Simulation summary

Na2CdSnS4 in C2 | rVV10 | E<sub>form</sub>: -0.83 eV atom⁻¹
Sr<sub>4</sub>V<sub>2</sub>O<sub>4</sub>(Se<sub>2</sub>O<sub>5</sub>)(SeO<sub>3</sub>)<sub>4</sub> in Fdd2, No. 43 | r2SCAN+D3 | E<sub>form</sub>: -1.95 eV atom⁻¹
LaPt in Cmcm, No. 63 | PET-OMATPES (a learned potential that was trained on r2SCAN), at its own relaxed structure and not DFT's | E<sub>form</sub>: -1.30 eV atom⁻¹ [experiment: formation enthalpy = -199 kJ/mol (298 K, high temperature calorimetry)]
Ni3V2O8 in Cmce | vdW-DF-cx | E<sub>form</sub>: -1.67 eV atom⁻¹
tetragonal Na<sub>3</sub>SbS<sub>4</sub> in P-42<sub>1</sub>c, No. 114 | RPBE | E<sub>form</sub>: -0.74 eV atom⁻¹
KAg<sub>11</sub>V<sub>4</sub>O<sub>16</sub> in Pbca, No. 61 | r2SCANh | E<sub>form</sub>: -1.36 eV atom⁻¹
P<sub>2</sub>Se<sub>5</sub> in P2<sub>1</sub>/c, No. 14 | PBE+D3 | E<sub>form</sub>: 0.02 eV atom⁻¹
K<sub>3</sub>Cr<sub>2</sub>P<sub>3</sub>S<sub>12</sub> in P2<sub>1</sub>/c, No. 14 | optB86b-vdW (remark: it relaxed far from the starting structure) | E<sub>form</sub>: -0.74 eV atom⁻¹
YNiAl in P-62m, No. 189 | r2SCAN+D4 | E<sub>form</sub>: -0.58 eV atom⁻¹
xenotime YbPO<sub>4</sub> | DFT-PBEsol | E<sub>form</sub>: -2.81 eV atom⁻¹ [experiment: formation enthalpy = -1937 kJ/mol (powder, 298 K, oxide-melt drop solution calorimetry)]
B2 FeAl | PBE+D3 | E<sub>form</sub>: -0.37 eV atom⁻¹ [experiment: formation enthalpy = -50 kJ/mol (thermochemical measurement)]
Pb<sub>2</sub>(VO)<sub>3</sub>(SeO<sub>3</sub>)<sub>5</sub> in Pnma, No. 62 | r2SCAN+U | E<sub>form</sub>: -1.51 eV atom⁻¹
α-VIr in Cmmm | MACE-MPA-0 (a learned potential that was trained on PBE), at its own relaxed structure and not DFT's | E<sub>form</sub>: -0.51 eV atom⁻¹
RuIn<sub>3</sub> in P4<sub>2</sub>/mnm, No. 136 | LAK | E<sub>form</sub>: -0.28 eV atom⁻¹
CsSbS<sub>2</sub> in P2<sub>1</sub>/c, No. 14 | BLYP (remark: it relaxed far from the starting structure) | E<sub>form</sub>: -0.79 eV atom⁻¹
delafossite LaCuO<sub>2</sub> | PBE0 | E<sub>form</sub>: -2.46 eV atom⁻¹
C54 TiSi<sub>2</sub> in Fddd, No. 70 | BEEF-vdW, with its ensemble's spread | E<sub>form</sub>: -0.53 eV atom⁻¹ [experiment: formation enthalpy = -42.9 kcal/mol (298 K)]
antifluorite Li<sub>2</sub>Te | AM05 | E<sub>form</sub>: -1.00 eV atom⁻¹ [experiment: formation enthalpy = -85 kcal/mol (298 K)]
KV<sub>2</sub>O<sub>4</sub>(IO<sub>3</sub>)<sub>3</sub> in Ima2, No. 46 | SCAN | E<sub>form</sub>: -1.33 eV atom⁻¹
PtTe in R-3m, No. 166 | rev-vdW-DF2 | E<sub>form</sub>: -0.32 eV atom⁻¹
CdI2-type VCl<sub>2</sub> in P-3m1, No. 164 | HSEsol | E<sub>form</sub>: -1.86 eV atom⁻¹ [experiment: formation enthalpy = -452 kJ/mol (298 K)]
zinc-blende InSb in F-43m | RPBE | E<sub>form</sub>: -0.16 eV atom⁻¹ [experiment: formation enthalpy = -34.1 kJ/mol (298 K, tin solution calorimetry)]
K<sub>2</sub>AgIn<sub>3</sub>Se<sub>6</sub> in C2/c, No. 15 | LAK | E<sub>form</sub>: -0.97 eV atom⁻¹
BeTe in F-43m | DFT-HSE06 | E<sub>form</sub>: -0.50 eV atom⁻¹